First-principles data

formula & symmetry & case & observed & theory & remark & IP [eV] \\
\hline
tetragonal Ag₄WO₄ & I4/mmm & (110) facet, film thickness 9.9 Å & - & GGA-PBE & - & 4.78 \\
GeBi₂S₂Te₂ & - & Se on the S site (Se_{S}) (6-fold site) in a sheet, 1 out of 8 & - & DFT-LDA & doubtful & 5.52 \\
tetragonal germanium diselenide (GeSe₂) & I4̄2d & (110) facet, film thickness 12.9 Å & - & GGA-PBEsol & - & 6.13 \\
WSeS & - & sheet & - & DFT-LDA & doubtful & 5.48 \\
orthorhombic germanium selenide & - & 2D sheet, 3-layer-thick film & GeSe (orthorhombic (GeS-type, Pnma)): ionisation energy = 5.47 eV (photoemission) & PBE0@PBE & - & 5.15 \\
monoclinic Bi₃SbS₂Te₄ & Cm & 2D sheet, 2-layer-thick film & - & r2SCAN+D3(BJ) & doubtful & 4.99 \\
boron nitride (BN) & - & Al on the B site (Al_{B}) in a sheet, 1 out of 16 & - & RPBE & doubtful & 5.82 \\
rhombohedral Ta₂Mo₂O₁₁ & R3̄m & 2D sheet, 2-layer-thick film & - & PBE+D3(BJ) & - & 8.65 \\
AlN & - & (110) film, about 11 Å thick & - & r²SCAN & - & 5.80 \\
orthorhombic GeSc₂Se₂Te₂ & Imm2 & (010) facet, film thickness 8.7 Å & - & optB88-vdW & - & 5.06 \\
orthorhombic ordered Sn₀.₅Si₀.₅O₂ & C222₁ & (110) facet, film thickness 10.2 Å & - & HSE06@PBE & - & 9.71 \\
CdGeN2 & P3m1 & (11-20) surface, 9.8 Å film & - & PW91 & - & 4.84 \\
rocksalt germanium telluride & - & (100) facet, film thickness 18.0 Å & - & DFT-LDA & doubtful: the cells may differ in a second way, such as a distortion that only some of them made, so their differences needn't come from the stated change & 4.52 \\
hexagonal lanthanum oxide & - & (101̄1) facet, film thickness 8.9 Å & - & r2SCAN+rVV10 & - & 2.36 \\
protactinium diantimonide (PaSb₂) & - & (100) slab, thickness ~9 Å, P replacing the outermost Sb atoms & - & HSEsol & - & 4.48 \\
GST124 (GeSb₂Te₄) & - & 2D sheet & - & BLYP & doubtful & 4.20 \\